| crystal | symmetry | system | functional | mean atomic volume [Å^3/atom] | lab value |
|---|---|---|---|---|---|
| AlCuPtTi | F-43m | - | EAM (force field) | 15.1 | - |
| AlSiP | P3m1 | - | r2SCAN meta-GGA | 20.5 | - |
| PbAl4Ni | P4/mmm | - | r2SCAN meta-GGA | 19.1 | - |
| BiTlMgCl6 | P312 | - | GGA-PBEsol | 30.2 | - |
| aluminium phosphide | P42/mnm | (100) biaxial strain, ε = +1.5% | rSCAN | 21.7 | - |
| RhPt | R-3m | - | r2SCAN+SOC | 14.5 | - |
| MgLi2SiSSe3 | Cm | - | GGA-PBEsol | 22.2 | - |
| TlAg2PO4 | I-42m | - | GGA-PBEsol | 14.5 | - |
| ThSi2-type yttrium disilicide | - | (110) biaxial strain, ε = +1.5% | GGA-PBEsol | 19.1 | unstrained YSi2 (P6/mmm): volume = 17.53 Å³/atom (diffraction) |
| IrCu2Al | I4/mmm | - | WC | 12.8 | - |
| Zr2Pd4HgAu | Cmmm | - | r2SCAN+D3(BJ) | 16.8 | - |
| InNaS2 | R-3m | - | MACE-MPA-0 (machine-learned potential) | 21.5 | volume = 20.76 Å³/atom (diffraction) |
| CuAgPtHf | I-4m2 | - | GGA-PBEsol | 15.7 | - |
| Ag3LiI4 | I-42m | (001) biaxial strain, ε = +2% | PBEsol+D3 | 32.7 | - |
| InAu | P21/m | - | PET-MAD-S 1.6 (machine-learned potential) | 20.9 | - |
| ZnAlCu2Mg8 | P422 | under uniaxial strain of +0.5% in the [001] direction | SevenNet-l3i5 (machine-learned potential) | 19.4 | - |